Calculated properties

Task: estimate the optB88-vdW result for AlB2-type HfB₂.
Answer: volume 9.9 Å³/atom
When it is measured, the volume is 9.90 Å³/atom (diffraction).

Q: What does SevenNet-l3i5 (machine-learned potential) give for InAlN2 [P3m1] (-1.6% biaxial strain in the (0001) plane)?
A: The volume is 13.0 Å³/atom.

Task: estimate the PET-OMAD-S (machine-learned potential) result for trigonal AgSn [#164].
Answer: volume 21.4 Å³/atom

Task: estimate the PET-OMat-S (machine-learned potential) result for tetragonal InAlP₂ [#115] (-0.8% [110] uniaxial strain).
Answer: volume 23.4 Å³/atom

Task: estimate the MACE-MPA-0 (machine-learned potential) result for GeSi3 [P-4m2] (-0.8% biaxial strain in the (001) plane).
Answer: volume 20.9 Å³/atom

Q: What does DFT-PBEsol give for Ga2AlAs3 [I-4m2]?
A: The volume is 22.8 Å³/atom.

Q: What does PET-MAD-S 1.6 (machine-learned potential) give for tetragonal HfSiC₂ [#115] (+1% (001) biaxial strain)?
A: The volume is 12.9 Å³/atom.

Task: estimate the DFT-PBE result for hcp Hf (under 6 GPa).
Answer: volume 21.5 Å³/atom
In the lab, Hf (P63/mmc) at ambient pressure shows a volume of 22.38 Å³/atom (diffraction).

Task: estimate the SevenNet-l3i5 (machine-learned potential) result for cubic K₃Bi.
Answer: volume 41.6 Å³/atom
In the lab, K3Bi (P63/mmc) shows a volume of 45.17 Å³/atom (diffraction).

Task: estimate the DFT-PBE result for tetragonal TaVW₂ [#123].
Answer: volume 16.0 Å³/atom

Task: estimate the DFT-PBEsol result for cubic Mg₄Ag₄SbAs₃ [#215].
Answer: volume 20.5 Å³/atom

Task: estimate the DFT-PBEsol result for orthorhombic B₃N₂P [#44].
Answer: volume 7.6 Å³/atom

Task: estimate the MACE-MPA-0 (machine-learned potential) result for tetragonal YC₂ [#139].
Answer: volume 14.0 Å³/atom
Experimentally, it has a volume of 13.95 Å³/atom (diffraction).

Q: What does MACE-MPA-0 (machine-learned potential) give for zinc-blende CdTe [F-43m] (+1.6% uniaxial strain along [110])?
A: The volume is 37.0 Å³/atom.
As measured, unstrained CdTe (F-43m) has a volume of 34.01 Å³/atom (diffraction).

Q: What does DFT-PBEsol give for rock-salt TiN [Fm-3m] (-3.6% uniaxial strain along [110])?
A: The volume is 9.1 Å³/atom.
Experiment gives unstrained TiN (Fm-3m) a volume of 9.51 Å³/atom (diffraction).

Task: estimate the PBE+rVV10L result for rock salt CaTe [#225] (-2% (111) biaxial strain).
Answer: volume 31.3 Å³/atom
Experiment gives unstrained CaTe (Fm-3m) a volume of 31.93 Å³/atom (diffraction).

Q: What does PET-MAD-S 1.6+D3(BJ) (machine-learned potential) give for B3 ZnO (-1% (111) biaxial strain)?
A: The volume is 11.5 Å³/atom.
In experiments on unstrained ZnO (P63mc), the volume is 11.90 Å³/atom (293 K, diffraction).

Task: estimate the DFT (LDA) result for cubic Pb₄SeS₃ [#221].
Answer: volume 25.5 Å³/atom

Q: What does PBE+D3(BJ) give for cubic BeTe [#216]?
A: The volume is 21.8 Å³/atom.

Q: What does PET-OMat-S (machine-learned potential) give for T2-MgAl₂C₂ (+1.6% (112̄0) biaxial strain)?
A: The volume is 11.8 Å³/atom.
Experimentally, unstrained MgAl2C2 (P-3m1) has a volume of 11.49 Å³/atom (298 K, diffraction).

Task: estimate the DFT-PBEsol result for trigonal ScAlN₂ [#156] (-4.5% (0001) biaxial strain).
Answer: volume 11.7 Å³/atom

Task: estimate the WC result for cuprite-type Ag₂O (under 3 GPa).
Answer: volume 17.1 Å³/atom
As measured, Ag2O (Pn-3m) at ambient pressure has a volume of 17.50 Å³/atom (diffraction).

Task: estimate the DFT-PBE result for cubic LaCl₃ [#225].
Answer: volume 22.7 Å³/atom

Task: estimate the PET-OMAD-S (machine-learned potential) result for α-Ti (-3.6% (0001) biaxial strain).
Answer: volume 16.0 Å³/atom
As measured, unstrained Ti (P63/mmc) has a volume of 17.66 Å³/atom (diffraction).